Computed values

compound & space group & system & expt. & functional & remark & result \\
\hline
La8SiSb5 & I-4 & neutral La interstitial, 28-atom cell & - & TM & - & mean density of states in a window of roughly ±0.4 eV centred on EF 0.864 states/eV per atom \\
Ra2YOsO6 & Fm-3m & Cs substituting for Ra, 1 in 8 & - & r2SCAN & not the ground state; doubtful & substitutional energy 3.33 eV \\
Mg₃Pt₃In₂ & P6₃/mcm, hexagonal & neutral B interstitial defect (Bᵢ), periodic cell with 32 atoms & - & r2SCAN-L & - & mean density of states in a window of roughly ±0.4 eV centred on EF 0.341 states/eV per atom \\
ScTi₂Ru₃ & P4/mmm, tetragonal & neutral Ti-on-Ru antisite (Ti_Ru) (next to 6 Ru, 4 Sc and 4 Ti), periodic cell with 54 atoms & - & PBEsol & - & mean density of states in a window of roughly ±0.4 eV centred on EF 0.487 states/eV per atom \\
elpasolite Cs₂NaBiCl₆ & - & S dopant on a Cl site (S_Cl), substituted fraction x = 1/18 & undoped Cs2NaBiCl6 (Fm-3m): optical gap = 3.42 eV (UV-vis absorption) & PBEsol & - & computed largest Eg near the Fermi energy 3.201 eV \\
wolframite-type NiMoO4 & P2/c & Hf substituting for Ni, 1 in 4 & - & r2SCAN & not the ground state; doubtful & substitutional energy -5.63 eV \\
Ti₄PtZn & P4/mmm, tetragonal & (101) surface, film thickness 8.9 Å & - & WC & - & vacuum work function 3.25 eV \\
Ga4AsSb3 & Cm & neutral As vacancy (site 1 of 2), 32-atom cell, from the pure elements & - & PBEsol & - & ΔEf 2.69 eV \\
Li₂UN₂ & P3̄m1, trigonal & (112̄0) surface, film thickness 6.9 Å & - & mBEEF & - & vacuum work function 2.60 eV \\
CaMnAsH & P4/nmm, tetragonal & neutral vacant H site (Vac_H), relative to the pure elements, supercell of 32 atoms & - & PBEsol & - & ΔEf 0.81 eV \\
Sc₃PtGa₅ & P6̄2m, hexagonal & (101̄0) surface, film thickness 5.7 Å & - & PBEsol & - & vacuum work function 3.81 eV \\
Pd2AuAgSn4 & P2/m & neutral Sn vacancy (next to 2 Ag, 1 Au and 3 Pd), 32-atom cell, from the pure elements & - & r2SCAN & - & ΔEf 1.59 eV \\
Y₈InSn₅ & I4̄, tetragonal & neutral Y-on-Sn antisite (Y_Sn) (site 2 of 2), relative to the pure elements, supercell of 28 atoms & - & SG4 & doubtful: it includes the strain energy of another functional's geometry & ΔEf 3.25 eV \\
Bi₂O₂Te & I4/mmm, tetragonal & - & - & r2SCAN & - & mean density of states in a window of roughly ±0.4 eV centred on EF 0.040 states/eV per atom \\
D019 WIr₃ & P6₃/mmc, hexagonal & - & - & HSE06 & - & mean density of states in a window of roughly ±0.4 eV centred on EF 0.437 states/eV per atom \\
La₃AgAl₃Ge₂ & P6̄2m, hexagonal & (101̄0) surface, film thickness 6.3 Å & - & r2SCAN & - & specific surface energy 0.94 J/m² \\